DFT results

(210) Rh2UO6 surface in P42/mnm, no. 136 by DFT-r2SCAN (remark: may be polar) → surface energy γ 1.57 J/m²
BiGa7(BF4)8 in I-42m by DFT-r2SCAN (remark: the magnetic order is undecided) → maximum local magnetic moment 0.60 μB, μ_0M_s 0.03 T
Sr2IrO3 in Immm, no. 71 by DFT-r2SCAN → shear modulus 68 GPa, Young's modulus 172 GPa
AlAsO4 in P3121, no. 152 by evGW0 → calculated band gap 8.45 eV
AuPO4 in C2/c, no. 15 by DFT-HSE06 → calculated E_g^dir 3.61 eV, calculated electronic band gap E_g with SOC included 3.69 eV, density ρ 5.50 g/cm³, energy above the lowest-energy combination of other phases -104 meV per atom
Ho2O2S in P-3m1, no. 164 by DFT-r2SCAN → formation energy per atom -3.58 eV per atom
Co2In2GeO8 in C2/m, no. 12 by DFT-r2SCAN → formation energy per atom -1.62 eV per atom
Ti8O13 in R-3, (10-11) surface by r²SCAN+rVV10 → surface energy γ 1.13 J/m²
(10-11) Y2Mn5Co12 surface in R-3m, no. 166 by DFT-r2SCAN → electron work function 3.70 eV
Y2AgS in Cmcm, neutral Ag vacancy, Ag-rich by DFT-r2SCAN → defect formation enthalpy ΔH_f 0.94 eV
(111) YAgSb2 surface in P4/nmm, no. 129 by DFT-r2SCAN → electron work function 4.26 eV
iridarsenite (IrAs2) by DFT-HSE06 → atomic volume 17.4 Å³ per atom; vs measured: volume = 17.34 Å³/atom (diffraction)
KSr2ScSi2O8 in P-3m1, no. 164 by DFT-r2SCAN → atomic volume 13.5 Å³ per atom
(012) Ca2ZnAsN surface in P21/m, no. 11 by r²SCAN+rVV10 → surface energy γ 0.88 J/m²
(021) MoNi3 surface in Pmmn, no. 59, NM calculation by r²SCAN+rVV10 → surface energy γ 2.93 J/m²
Sb3SeS3 in P-1, no. 2 by r²SCAN+D4 → shear modulus 9 GPa, Young's modulus 22 GPa
AuInSe2 in I-42m, no. 121, neutral In vacancy by DFT-r2SCAN → change in net magnetic moment per vacancy 1 μB
ZnBeSe2 in I-42d, (110) surface by DFT-r2SCAN (remark: on (110), nearest to Se and Zn) → r2SCAN E_act for H2_ads dissociation 1.10 eV, DFT-r2SCAN reaction barrier for H2 dissociation starting from the free molecule and clean surface 1.042 eV, r2SCAN energy of H2 fragments coadsorbed on neighboring sites 0.93 eV, transition-state energy E_TS for dissociative adsorption of H2 (r²SCAN) 1.04 eV
(131) YCuSi2 surface in Cmcm, no. 63 by DFT-r2SCAN → surface energy γ 0.99 J/m²
Ca3Pd4Ge4 in Immm, no. 71 by DFT-r2SCAN → formation energy per atom -0.78 eV per atom
(112) LaMn2PN surface in Cmcm, no. 63 by DFT-r2SCAN → r2SCAN energy change on adsorption of H2 without dissociation -0.11 eV
(01-12) Sm2Rh3Zn surface in R-3m, no. 166 by DFT-r2SCAN → electron work function 3.50 eV
MnFe5Ga4 in Pmmm by DFT-r2SCAN → maximum local magnetic moment 3.54 μB, μ_0M_s 0.00 T, abs(P(E_F)) 0.00 %, ferromagnetic stabilization energy relative to the lowest competing magnetic order -60 meV per magnetic atom
(021) K4P3 surface in Cmcm, no. 63 by DFT-r2SCAN (remark: may be polar) → surface energy γ 0.34 J/m²